Calculated properties

formula & symmetry & case & experiment & theory & remark & top optical phonon [cm-1] \\
\hline
ZrSb$_2$ & I4/mcm, tetragonal & - & - & MACE-MPA-0 (machine-learned potential) & without LO-TO splitting & 166 \\
SnTe2 & R-3m & - & - & rVV10 & doubtful: it relaxed to a cell whose proportions differ from the given one's by over 8%; without LO-TO splitting & 142 \\
Ca$_2$SnF$_8$ & C2/m, monoclinic & on the lattice of Sr2SnF8 & - & SevenNet-0 (machine-learned potential) & without LO-TO splitting & 527 \\
GaAl$_2$P$_2$As & I$\bar{4}$m2, tetragonal & +1.5% uniaxial strain along [110] & - & PBEsol & without LO-TO splitting & 433 \\
Ba$_2$CaZn$_3$O$_3$S$_3$ & R3, rhombohedral & -4.5% biaxial strain in the (0001) plane, other dimensions held & - & PBEsol & without LO-TO splitting & 579 \\
LiTiRhSi & F$\bar{4}$3m, cubic & - & - & LDA & without LO-TO splitting & 474 \\
B$_3$AlP$_3$As & Amm2, orthorhombic & - & - & SevenNet-0 (machine-learned potential) & without LO-TO splitting & 639 \\
MgPb$_3$S$_3$Se & R3m, rhombohedral & - & - & PBEsol & without LO-TO splitting & 266 \\
PbCd5Se6 & C2/m & on the lattice of PbSn5Se6 & - & PBEsol & doubtful: a control may not isolate what it is meant to, or may not be quite as described; without LO-TO splitting & 157 \\
chalcopyrite AgAlS2 & I-42d & +1% uniaxial strain along [001] & - & r2SCAN & without LO-TO splitting & 440 \\
In$_2$Se & P$\bar{3}$m1, trigonal & -1% biaxial strain in the (11-20) plane & - & r2SCAN & without LO-TO splitting & 127 \\
MgCu$_2$SiSeTe$_3$ & Cm, monoclinic & - & - & r2SCAN & without LO-TO splitting & 368 \\
SiGe & R$\bar{3}$m, rhombohedral & +2% biaxial strain in the (11-20) plane & Si0.5Ge0.5 (diamond-type random alloy, Fd-3m): highest zone-centre phonon 490 cm⁻¹ (film, 300 K, Raman scattering) & r2SCAN & without LO-TO splitting & 481 \\
BaZn2Ni & R-3m & - & - & HSE06 & without LO-TO splitting & 185 \\
Al$_8$P$_4$As$_3$Sb & P3m1, trigonal & - & - & SevenNet-0 (machine-learned potential) & without LO-TO splitting & 412 \\
Ru$_2$IrCuAl$_2$ & F222, orthorhombic & - & - & PBEsol & without LO-TO splitting & 394 \\
β-TeO$_3$ & - & at 8 GPa & - & PBEsol & without LO-TO splitting & 829 \\
Au3Cu2 & Immm & - & - & PBEsol & without LO-TO splitting & 198 \\
In$_2$SnSTe$_2$ & P3m1, trigonal & on the lattice of In2GeSTe2 & - & PBEsol & without LO-TO splitting & 179 \\
Sn$_2$Ge$_5$Si & P3m1, trigonal & +3% uniaxial strain along [0001], other dimensions held & - & PET-OMat-S (machine-learned potential) & without LO-TO splitting & 337 \\
tetragonal LaVO$_4$ & - & - & LaVO4 (monoclinic monazite, P21/c): highest zone-centre phonon 874.1 cm⁻¹ (powder, 300 K, Raman spectroscopy) & r2SCAN & without LO-TO splitting & 885 \\
RbKNaBi & F$\bar{4}$3m, cubic & - & - & MACE-MPA-0 (machine-learned potential) & without LO-TO splitting & 117 \\
SrGeCl & R$\bar{3}$m, rhombohedral & - & - & PET-MAD-S 1.6 (machine-learned potential) & without LO-TO splitting & 225 \\
MoW$_3$Te$_8$ & P$\bar{6}$m2, hexagonal & - & - & LDA & without LO-TO splitting & 283 \\
Ca$_2$AgIn & P4/mmm, tetragonal & - & - & HSE06 & doubtful: the k-mesh, or the interpolation on it, may be too coarse; without LO-TO splitting & 177 \\
Y$_2$La$_2$ON$_3$ & Pm, monoclinic & - & - & SevenNet-l3i5 (machine-learned potential) & without LO-TO splitting & 460 \\
Ti$_2$N & P$\bar{3}$m1, trigonal & on the lattice of Hf2N & - & HSEsol & without LO-TO splitting & 462 \\
Rb$_3$WO$_3$F$_3$ & R3, rhombohedral & - & - & PBEsol & without LO-TO splitting & 899 \\
MgZnI2 & P63/mmc & - & - & r2SCAN & without LO-TO splitting & 291 \\
CaZnO$_2$ & Cmcm, orthorhombic & - & - & rigid-ion Morse (force field) & without LO-TO splitting & 763 \\
Hf$_2$RuN$_3$ & Immm, orthorhombic & - & - & PET-MAD-S 1.6 (machine-learned potential) & without LO-TO splitting & 563 \\
Li2InGaO4 & I-4 & at 12 GPa & - & HSE06 & without LO-TO splitting & 716 \\